Simulation summary

formula; space group; system; method; remark; result; experiment
Mg4 Ni1 Rh1; Cmmm; -2% biaxial strain in the (010) plane; HSE06; -; calculated band gap E_g 0.00 eV; -
PdAs2; C2/c; -; PET-OMAD-S (machine-learned potential); -; "modulus of rigidity (Hill average) 36.62 GPa; E_Hill 95.26 GPa; VRH Poisson's ratio 0.301; polycrystalline longitudinal sound velocity 4.210 km s⁻¹; polycrystalline transverse sound velocity 2.248 km s⁻¹; Θ_D (elastic) 277.4 K"; -
α-WSnO₄; -; +1% biaxial strain in the (001) plane; HSE06; without LO-TO splitting; highest-frequency Γ mode without LO–TO splitting 1000 1/cm; unstrained WSnO4 (Pnna): highest zone-centre phonon 778 cm⁻¹ (powder, micro-Raman spectroscopy)
Cd1 In2 O6 Si1; R3̄; -; r2SCAN; without LO-TO splitting; highest-frequency Γ mode without LO–TO splitting 737 1/cm; -
La2 Pt1 Se1; R3̄m; -; rev-vdW-DF2; -; E_f -1.51 eV/atom; -
Ta4TiW5; P4/mmm; -; HISS+SOC; -; calculated band gap E_g 0.00 eV; -
In1 Mg3 Ni2 Rh2; Fmmm; +3% biaxial strain in the (100) plane; HSE06; -; lowest q = 0 optical phonon frequency ν_opt (minus sign if imaginary) 76.61 1/cm; -
Al2 As3 Ga2 Sb1; Pmm2; +0.75% biaxial strain in the (001) plane; PBEsol; -; lowest q = 0 optical phonon frequency ν_opt (minus sign if imaginary) 54.13 1/cm; -
Al8 N1 P7; P4̄m2; at 3 GPa; r2SCAN; -; calculated smallest direct gap 1.279 eV; -
Al1 Co3 Zr2; R3̄m; -; MS-B86bl; -; calculated band gap E_g 0.00 eV; -
Ge1 Ti1; Cmcm; on the lattice of ZrGe; optB88-vdW; -; "DOS within ~0.2 eV of E_F 0.799 states/eV per atom; Fermi-surface average of v_F 2.420 10⁵ m/s"; -
F6 Na2 Ti1; P3̄1m; -; r2SCAN; -; highest Γ-point phonon frequency of the simulation cell 604.0 1/cm; -